DFT results

According to PBE+D3(BJ), SbGaSe2Te [Cm] (+2.4% [001] uniaxial strain) has a longest Ga bond length in the first coordination shell of 2.829 Å and a mean transverse strain ε_trans of -0.900 %.
According to DFT-PBE, ScY3O6 [R3] (at the lattice parameters of ScIn3O6) has a computed E_g^dir of 4.957 eV.
According to DFT-PBEsol, Sc2AlN3 [Immm] (+4.5% shear strain between [001] and [100]) has an E(ε) − E(0) of 8.288 meV per atom and a shear stress component of 5.759 GPa.
At the DFT-PBE level, ScInAl2O6 [R3] (-3% biaxial (0001) strain at constant perpendicular cell length) shows a computed electronic band gap of 3.88 eV.
According to DFT-PBE, calcite CaCO3 has a lowest zone-centre optic mode frequency (negative when imaginary) of 111.1 cm-1, a direction-averaged optical dielectric constant of 2.719, a direction-averaged n(0) of 1.649 and a birefringence (n_e − n_o) of -0.188. In experiments on it, the electronic permittivity is 2.63 (in the basal plane, infrared reflectance), the refractive index is 1.63 (powder, filler pigment) and the size of the birefringence is 0.17 (calcite, at 589 nm).
At the HSE06@PBE level, a sheet of Hf3S4Se2 (-1.5% biaxial strain in its plane) shows a computed electronic band gap of 1.62 eV.
According to DFT-PBEsol, cubic PbF2 ((111) biaxial strain, ε = -3%) (remark: without LO-TO splitting) has a highest-frequency Γ mode without LO–TO splitting of 264 cm-1. In experiments on unstrained PbF2 (Fm-3m), the highest zone-centre phonon is 257 cm⁻¹ (300 K, Raman scattering).
At the DFT-PBEsol level, Sr2HfSnO6 [I4/m] ((001) biaxial strain, ε = -3%) shows an E(ε) − E(0) of 24.19 meV per atom and a mean in-plane stress σ_∥ (positive = tensile) of -9.793 GPa.
At the SevenNet-l3i5 (machine-learned potential) level, hexagonal MnSb (remark: not the ground state) shows a cell volume per atom of 20.4 Å3/atom. In experiments on it, the volume is 21.26 Å³/atom (diffraction).
At the DFT-PBEsol level, Mg2Hg2SeTe3 [Pm] (remark: doubtful: the gap is so narrow that the bands may be crossed or inverted) shows a computed E_g^dir of 0.028 eV.
At the PBE+D3(BJ) level, CdIn2HfO4 [P-3m1] shows a computed electronic band gap of 0.00 eV.
At the DFT (LDA) level, Be3Cu [C2/m] ((010) biaxial strain, ε = -1%) shows a lattice parameter a of 7.774 Å, a b lattice parameter of 2.694 Å, a lattice constant c of 7.037 Å, a density of 4.514 g cm⁻³, an average nearest-neighbour interatomic distance of 2.187 Å and a min. Cu–1NN distance of 2.230 Å.
At the MS2 level, B1 LaSe shows a DOS within ~0.2 eV of E_F of 0.580 states/eV per atom and a ⟨v_F⟩ of 7.122 10⁵ m/s.
According to HSE06@PBE, GaAl3AsSb3 [Cm] has a computed E_g^dir of 1.055 eV.
At the DFT-PBEsol level, KYCdN2 [P-4m2] shows a formation energy of -0.41 eV per atom.
According to MACE-MPA-0 (machine-learned potential), LiBiO3 [C2/c] (remark: without LO-TO splitting) has a highest-frequency Γ mode without LO–TO splitting of 574 cm-1.